According to PBEsol+D3(BJ), SrCaO₄ (space group No. 12) (remark: doubtful: it includes the strain energy of another functional's geometry) has a formation energy of -2.07 eV per atom. At the RPA@r2SCAN level, Nb₂CSe₂ (space group No. 166) (initial space group R3̄m) shows an energy relative to the P-3m1 structure of 4.21 meV/atom. According to PET-OMat-S (machine-learned potential), Ti₄NiAl₅ (space group No. 123) (remark: without LO-TO splitting) has a highest zone-center phonon frequency of 330 cm⁻¹. At the PBEsol level, Al₂Si₂O₇ (space group No. 11) shows a mean electron effective mass of 0.42 electron masses. At the rVV10 level, C₁₈H₁₂N₂S₂ (space group No. 2) (under an applied pressure of 8 GPa) shows a volume of 8.2 Å³ per atom. At the BEEF-vdW level, Ba2HfTaO6 (space group P4/mmm) (+1% biaxial strain in the (110) plane) shows a density of states within about 0.2 eV of the Fermi level of 0.266 states/eV per atom, an energy relative to the unstrained cell of 2.752 meV/atom and a mean in-plane stress, positive in tension of 3.231 GPa. According to LAK, Hf₃PdCoAgAl₃ (space group No. 174) (cell parameters taken from Hf₃PdCoCuAl₃) has a computed band gap of 0.00 eV. In experiments on unstrained UPd2Si2 (I4/mmm), a = 4.23, c = 9.873 Å (diffraction). According to PBEsol, UPd₂Si₂ (space group No. 139) ((001) in-plane biaxial strain of +1.2%) has a lattice constant a of 4.048 Å, a lattice constant c of 10.12 Å, a density of 10.16 g/cm³, a mean distance to the nearest neighbour of 2.514 Å, a shortest distance from Si to its first shell of neighbours of 2.292 Å and a longest distance from Si to its first shell of neighbours of 2.452 Å. At the HSE06 level, Rb₂ScSbTe₄ (space group No. 10) shows a formation energy of -1.01 eV per atom. According to rev-vdW-DF2, VCu₃ (space group No. 59) has a density of states within about 0.2 eV of the Fermi level of 0.563 states/eV per atom. According to PBEsol+DMFT, CrNi₂In (space group No. 221) has a largest lasting moment of a d shell in the paramagnet of 3.392 μB and a largest instantaneous moment of a d shell of 3.660 μB. According to PBEsol, CuGa3As2Se2 (space group P-4m2) has a lowest optical phonon at the zone centre (negative if imaginary) of 55.28 cm⁻¹.